Computed values

- LiNiCl4 in P-1: r²SCAN+U+rVV10 largest on-site spin moment (sphere-integrated) 1.19 Bohr magnetons
- CuTaS3 in No. 11: r²SCAN+rVV10 shifted to the HSE06 gap n_∞ 3.34, electronic part of the relative permittivity (ε_el) 11.2, n at 589 nm 3.15, optical anisotropy Δn in the long-wavelength limit 0.739, double refraction for 589 nm light 0.661, absorption threshold for vertical transitions at α = 1 μm⁻¹ 0.99 eV
- La3Pd2Pt in No. 65: r2SCAN meta-GGA unscreened free-electron (Drude) plasma energy 4.81 eV, lowest bare plasma energy over all polarisations 4.69 eV, lowest plasmon energy ħω_pl 10.86 eV, percentage of solar radiation absorbed by an opaque slab 46 %, visible light transmission (VLT) through a 10 nm film 24 %, width of the hyperbolic region 0.00 eV
- YNi2Ga in P63/mmc: r2SCAN meta-GGA formation enthalpy -0.6 eV atom⁻¹
- Ca4SbNSe in No. 63: r²SCAN+rVV10 shear modulus G 37.9 GPa, elastic modulus (E) 92.4 GPa, negative ratio of transverse to axial strain 0.22, crystallographic density D_x 3.64 g/cc, bulk modulus 54.8 GPa, A^U 0.25
- Ti3Zn in No. 223: r2SCAN meta-GGA unscreened free-electron (Drude) plasma energy 2.45 eV, lowest plasmon energy ħω_pl 16.51 eV, −Re(ε)/Im(ε) at a wavelength of 633 nm 0.37, percentage of solar radiation absorbed by an opaque slab 34 %, visible light transmission (VLT) through a 10 nm film 21 %, avg. Im ε_inter for λ from 800 to 2500 nm 61
- Zn7Ga in I4/mmm: r2SCAN meta-GGA Zn–Zn nearest-neighbor distance 2.72 Å, Zn–Ga nearest-neighbor distance 2.75 Å
- Sc2HfIr in No. 63: r2SCAN meta-GGA ε_2^inter(3 eV) 10, ε_2^inter(5 eV) 8.7
- Rb2BeO2 in P21/c: r2SCAN meta-GGA calculated E_g 3.4 eV
- LiMnOsO6 in C2: r2SCAN meta-GGA cell volume per atom 12 Å³ per atom
- RbLiHgF6 in No. 149: r2SCAN meta-GGA magnetisation μ_0M 0.15 T
- La2RhGe3 in No. 69: r2SCAN meta-GGA unscreened plasma frequency 1.60 eV, Fermi velocity v_F (rms) 2.87 ×10⁵ m/s, electrical resistivity times electron MFP 63.0 ×10⁻¹⁶ Ω m², minimum unscreened plasma frequency 1.58 eV, Drude plasma energy (maximum over directions) 1.62 eV, ρ × λ (best axis) 61.0 ×10⁻¹⁶ Ω m²
- Ti3NbNi12 in P4/mmm: r2SCAN meta-GGA avg. Im ε_inter for λ from 800 to 2500 nm 25
- Sc4Ir3Ga in P4/mmm, 193Ir Mössbauer spectrum: r2SCAN meta-GGA ⟨δ⟩ relative to Ir metal 1.31 mm/s
- CuGa2 in I4/mcm: r2SCAN meta-GGA reflectivity (450 nm) 80 %, reflectivity (550 nm) 77 %, reflectivity (633 nm) 72 %, reflectivity (650 nm) 73 %
- NiRh4CuAl2 in No. 123: r2SCAN meta-GGA elastic constant C11 369 GPa, elastic constant C12 101 GPa, elastic constant C13 179 GPa, elastic constant C33 292 GPa, elastic constant C44 134 GPa, elastic constant C66 57.2 GPa
- Cs4KCuO2S in P4/mmm: r²SCAN+rVV10 mean atoms-in-molecules (AIM) basin volume for Cs 38.5 Å3, mean atoms-in-molecules (AIM) basin volume for K 21.2 Å3, mean atoms-in-molecules (AIM) basin volume for Cu 25.6 Å3, mean atoms-in-molecules (AIM) basin volume for O 16.4 Å3, mean atoms-in-molecules (AIM) basin volume for S 45.9 Å3
- ZrGa2 in No. 74: r2SCAN meta-GGA elastic constant C44 89.8 GPa, elastic constant C55 55.9 GPa, elastic constant C66 96.1 GPa
- ScFe4B2 in Cmmm: r2SCAN meta-GGA V_zz at the Sc nucleus -2.23 ×10²¹ V/m², Sc quadrupolar asymmetry parameter η_Q 0.08, magnitude of the Sc quadrupole coupling constant 11.9 MHz, highest ν_NQR(Sc) 2.54 MHz, V_zz at the B nucleus -0.58 ×10²¹ V/m², B quadrupolar asymmetry parameter η_Q 0.23
- Zr3PdAl3Ge2 in No. 189: r2SCAN meta-GGA V_zz at the Zr nucleus -0.24 ×10²¹ V/m², Zr quadrupolar asymmetry parameter η_Q 0.07, magnitude of the Zr quadrupole coupling constant 1.00 MHz, highest ν_NQR(Zr) 0.301 MHz, V_zz at the Pd nucleus -2.10 ×10²¹ V/m², Pd quadrupolar asymmetry parameter η_Q 0.00
- AlF3 in No. 204: r2SCAN meta-GGA calculated E_g 8.9 eV; vs experiment: AlF3 (R-3c): band gap = 11.0 eV (approximate value)
- Ag4BrCl2F in Pmn21: r²SCAN+rVV10 magnitude of the Cl quadrupole coupling constant 13.7 MHz, highest ν_NQR(Cl) 7.70 MHz, V_zz at the F nucleus -3.75 ×10²¹ V/m², F quadrupolar asymmetry parameter η_Q 0.80
- YPd4CuIn2 in No. 166: r2SCAN meta-GGA Pd–Cu nearest-neighbor distance 2.56 Å, Pd–In nearest-neighbor distance 2.73 Å, Y–Pd nearest-neighbor distance 2.93 Å
- β-Li2SO4 in No. 14: r2SCAN meta-GGA V_zz at the S nucleus -0.59 ×10²¹ V/m², S quadrupolar asymmetry parameter η_Q 0.55, magnitude of the S quadrupole coupling constant 0.987 MHz, highest ν_NQR(S) 0.518 MHz; vs experiment: field gradient asymmetry = 0.91 (for S, by solid-state NMR), quadrupole coupling = 0.877 MHz (for S, give or take 0.05, for ³³S, by solid-state NMR)